Calculated properties

With PET-OMat-S (machine-learned potential), we obtain for Sr₂VInAl₂S₈ (space group P4̄2m) an arithmetic mean of the Voigt and Reuss shear moduli of 15.35 GPa, a VRH Young's modulus of 39.60 GPa, a maximum zone-centre phonon frequency ω_max of the modelled cell of 457.0 cm⁻¹, a mixing energy relative to SrVAlS₄ and SrInAlS₄ in the P4/nbm structure of 4.149 meV atom⁻¹, a polycrystalline Poisson's ratio ν (Hill average) of 0.290 and a longitudinal sound speed in the polycrystalline material of 4.128 km/s.
Calculations on a Re-for-Y substitution in Y₂BiO₂ (space group I4/mmm) (1-in-10 replacement) with r2SCAN meta-GGA yield a substitution energy of 8.83 eV.
Calculations on a (100) thin film of Cd₃Zn₂S₅ (~8 Å slab cut parallel to {110} of the cubic parent structure, with Te occupying the outermost S sites) with GGA-PBEsol yield an average nearest-neighbor distance ⟨dNN⟩ of 2.420 angstrom, a thickness between the outermost atoms of 7.454 angstrom and a distance from a substituted site to the nearest host atom in the film of 2.531 angstrom.
Calculations on Cs₆Na₃Ir₃O₂Cl₁₆ (space group P1̄) (distant pair) with optPBE-vdW yield a net spin magnetization integrated over the cell of 2.001 Bohr magnetons and a maximum local spin moment of 0.419 Bohr magnetons.
With r2SCAN meta-GGA, we obtain for CoFePd₃Ni₃ (space group P4mm) a lattice parameter along the a axis of 3.734 angstrom, a unit-cell parameter c of 7.211 angstrom, a crystallographic density Dx of 10.08 g/cm³, an average nearest-neighbor distance ⟨dNN⟩ of 2.517 angstrom and an average distance between Co and its 12 nearest neighbours of 2.568 angstrom.
Calculations on a Cd-for-In substitution in MgSc₂In (space group Cmcm) (1-in-12 replacement) with r2SCAN meta-GGA yield a lattice parameter along the a axis of 6.751 angstrom, a b lattice parameter of 10.42 angstrom, a unit-cell parameter c of 5.095 angstrom, a ⟨dNN⟩ (dopant site, 12-fold coordination) of 3.167 angstrom and a volumetric strain based on volume per atom of -0.054 %.
With r2SCAN+rVV10, we obtain for Co₂AuS₄ (space group I4₁/amd) a DOS near EF (about ±0.4 eV) of 0.418 states/eV per atom.
With sX-LDA, we obtain for the (1 1 0) In₂AsBi surface (space group I4̄2d) (6.9 Å thick layer) a theoretical direct band gap of 0.567 eV.
With r2SCAN meta-GGA, we obtain for YLuS2Te (space group C2) a V/N of 29.3 Å³/atom.
Calculations on La₂Ni₃Si₂ (space group C2/m) with r2SCAN meta-GGA yield a V/N of 17.8 Å³/atom. When La2Ni3Si2 (P21/c) is measured, the volume is 18.65 Å³/atom (293 K, diffraction).
Calculations on an Y-for-Sr substitution in SrMg₆Ag₂ (space group P4/mmm) (1-in-4 replacement) with GGA-PBEsol yield a substitution energy of 0.23 eV.
With BLYP, we obtain for a Bi-for-Sc substitution (next to 3 Ge, 10 Sc and 2 Te) in Sc₁₀Ge₃Te₃ (space group P6̄2m) (1-in-20 replacement) (remark: doubtful: it includes the strain energy of another functional's geometry) a substitution energy of 1.66 eV.
Calculations on Pt4ZnIn2Ga (space group Fmm2) with GGA-PBEsol yield a V/N of 15.8 Å³/atom.
With r2SCAN+rVV10, we obtain for the (112̄0) CsCrTe₂ surface (space group R3̄m) (4.1 Å thick layer) a WF of 3.66 eV.
With GGA-PBEsol, we obtain for the (1 1 0) CaO₄ surface (space group P2/m) (9.1 Å thick layer) (remark: doubtful: the average over energy may be far from the value at the Fermi level itself, and can even change the other way) a DOS near EF (about ±0.2 eV) of 1.239 states/eV per atom.
With r2SCAN meta-GGA, we obtain for MnFe₄Ni₂Ga (space group Amm2) a theoretical energy band gap of 0.00 eV.
Calculations on Hf substituting for Zr in ZrMnFeP2 (space group I-4m2) (1 in 5) with HSE06 hybrid DFT yield a substitution energy of 0.27 eV.
Calculations on Zn2CdHgTe4 (space group I-42m) with r2SCAN meta-GGA yield a mh* (harmonic average over directions) of 0.167 m_e.
With r2SCAN meta-GGA, we obtain for B2AlIn5Sb4As4 (space group Imm2) a crystallographic density Dx of 5.523 g/cm³, an average nearest-neighbor distance ⟨dNN⟩ of 2.401 angstrom, a lattice parameter along the a axis of 8.335 angstrom, a b lattice parameter of 8.484 angstrom, a unit-cell parameter c of 11.99 angstrom and an average distance between Al and its 4 nearest neighbours of 2.616 angstrom.
With r2SCAN meta-GGA, we obtain for neutral O at an interstitial site in strontium (space group Im3̄m) (32-atom supercell) a largest host-atom relaxation distance of 0.345 angstrom.
Calculations on the (1 0 0) TiNiGe₂ surface (space group P4/nmm) (11.0 Å thick layer) with r2SCAN+rVV10 yield a γ_surf of 1.96 J m⁻².
With GGA-PBEsol, we obtain for neutral antisite Mn on the Cu sublattice in BaCuMnSe₃ (space group Cmcm) (36-atom supercell) a DOS near EF (about ±0.4 eV) of 0.375 states/eV per atom, a spin polarization around the Fermi energy of 80.99 %, a net spin magnetization integrated over the cell of 30 Bohr magnetons and a maximum local spin moment of 3.919 Bohr magnetons.
With SevenNet-l3i5 (machine-learned potential), we obtain for MgCoZn12 (space group C2/m) a bulk elastic modulus of 68 GPa.
Calculations on a Sb-for-S substitution (site 2 of 2) in orthorhombic silver gallium sulfide (1-in-16 replacement) with HSE06 hybrid DFT yield a theoretical largest gap near EF of 1.003 eV, a theoretical HOMO-LUMO gap of 1.003 eV, a net spin magnetization integrated over the cell of 1 Bohr magnetons and a maximum local spin moment of 0.279 Bohr magnetons. In experiments on AgGaS2 (Pna21), the band gap is 2.7 eV (nanostructure, 295 K, optical absorption).